First-principles data

CuScSe2 (space group P3m1); r2SCAN meta-GGA; static permittivity 20.2
magnesium molybdate (space group Cmcm); DFT-LDA; static permittivity 6.9 [experiment: MgMoO4 (C2/m): static permittivity 7 (polycrystal, microwave measurement)]